Computed values

Crystal; Space group; Case; Method; Remark; Result; lab value
Ge2Si5; Cm; neutral Ge vacancy (site 3 of 4), 42-atom cell, Si-rich; DFT-LDA; doubtful: it includes the strain energy of another functional's geometry; formation energy E_f 3.20 eV; -
ordered Ti0.5Hf0.5WSi2; Pmm2, #25; point defect Ti_W[0] (site 1 of 2), 32 atoms per supercell; DFT-LDA; -; electronic DOS in a window of about ±0.4 eV centered on the Fermi energy 0.529 states/eV per atom; -
B27 TiSi(001) slab; -; 7.4 Å thick film; rev-vdW-DF2; -; workfunction 4.30 eV; -
GaAs(110) slab; -; 10.0 Å thick film; HSE06@PBE; -; conduction band minimum below the vacuum level 3.92 eV; electron affinity = 4.07 eV (single crystal, (110) face, photoelectric threshold minus gap)
MgAl2O4; R3m, #160; point defect Ge_Al (6-fold site), 12.5% Ge-doped; DFT (PBEsol); -; "a 5.759 Å; unit cell dimension c 14.21 Å; average distance from the impurity site to the 6 nearest atoms 2.059 Å; ΔV_atom/V_atom 2.895 %"; -
Ga3Al3PSb5; P3m1, #156; point defect Vac_Ga[0] (site 2 of 3), 36 atoms per supercell; r2SCAN meta-GGA; -; theoretical energy gap between occupied and unoccupied states 0.000 eV; -
WZrSi2; Pmc2_1, #26; -; DFT (PBE); -; "a 3.987 Å; unit cell dimension b 5.005 Å; unit cell dimension c 6.381 Å; crystallographic density Dx 8.638 g/cm^3; mean nearest-neighbour (NN) spacing 2.546 Å; minimum atomic pair distance r_min 2.480 Å"; -
WCu; P4/mmm, #123; point defect Cu_W[0], (001)-oriented, in-plane biaxial strain of -3%, supercell size 32 atoms; DFT-LDA; -; electronic DOS in a window of about ±0.4 eV centered on the Fermi energy 0.602 states/eV per atom; -
Sr2MnSnO6; P-3m1, #164; -; SevenNet-l3i5 (machine-learned potential); -; "Hill shear modulus 17.86 GPa; modulus of elasticity (Hill average) 49.30 GPa; elastic stiffness c11 116.8 GPa; elastic stiffness c12 36.39 GPa; elastic stiffness c13 23.17 GPa; elastic stiffness c33 242.1 GPa"; -
β-Li3PO4; Pmn21; -; MACE-MPA-0+D3(BJ) (machine-learned potential); -; heat of formation -2.62 eV atom⁻¹; formation enthalpy = -2096 kJ/mol (powder, 298.15 K, evaluated thermochemical data)
BiSbTe3; C2/m, #12; freestanding sheet, layer count 1; PBEsol+D3; -; conduction band minimum below the vacuum level 4.10 eV; -
Ti3O; P-31c, #163; point defect Vac_O[0] (site 2 of 2), 48 atoms per supercell; r2SCAN meta-GGA; -; "average displacement of first-nearest-neighbor atoms away from the defect site 0.017 Å; largest host-atom relaxation distance 0.018 Å"; -
CoSbO4(110) slab; Imma, #74; 6.3 Å thick film; PBE+rVV10L; doubtful: it includes the strain energy of another functional's geometry; E_surf 1.12 J/m²; -
InGaAl4N6; P3m1, #156; point defect C_N (site 4 of 6), substituted fraction x = 1/18; DFT (PBEsol); doubtful; "total magnetic moment per cell 0.119 μ_B; maximum local spin moment 0.032 μ_B"; -
Ti2CSn MAX phase(11-20) slab; -; 4.8 Å thick film; DFT (PBE); -; "mean nearest-neighbour (NN) spacing 2.250 Å; extent of the slab's atomic coordinates along the surface normal 3.196 Å; minimum atomic pair distance r_min 2.006 Å"; -
InSe; R3m, #160; freestanding sheet, 3 layers thick; HSE06@PBE; -; conduction band minimum below the vacuum level 4.44 eV; InSe (layered, R3m): electron affinity = 4.45 eV (few layers)
MgBeO2; Cm; -; DFT (PBE); -; "longitudinal wave velocity of the polycrystalline aggregate 8.911 km/s; polycrystalline transverse sound velocity 4.616 km/s; Debye characteristic temperature from elastic data 727.7 K"; -
AuBeSb; Cmc21; neutral Au-on-Sb antisite, 24-atom cell; MS2; -; electronic DOS in a window of about ±0.4 eV centered on the Fermi energy 0.207 states/eV per atom; -
Na2Re2AsP; P4mm; neutral P vacancy, under +3% of biaxial strain in the (001) plane, 24-atom cell; DFT (PBE); -; "average displacement of first-nearest-neighbor atoms away from the defect site -0.265 Å; largest host-atom relaxation distance 0.514 Å"; -
AuCuIn8(010) slab; C222, #21; 11.9 Å thick film; DFT (PBE); -; E_surf 0.38 J/m²; -
ordered Sn0.5Si0.5O2; Cmmm, #65; -; PET-OMAD-S+D3(BJ) (machine-learned potential); -; volume 9.8 Å^3/atom; -
LuScTa2O8; P2, #3; point defect Ir_Ta (site 1 of 2), substituted fraction x = 1/4; r2SCAN meta-GGA; -; "total magnetic moment per cell 2 μ_B; maximum local spin moment 1.148 μ_B"; -
ferroelectric orthorhombic HfO2; -; -; GW (G₀W₀@PBE); -; theoretical bandgap energy 6.02 eV; HfO2 (phase not stated): band gap = 5.5 eV (approximate)
RuCoPtNi(110) slab; P4mm, #99; 7.4 Å thick film; DFT (PBEsol); -; workfunction 5.19 eV; -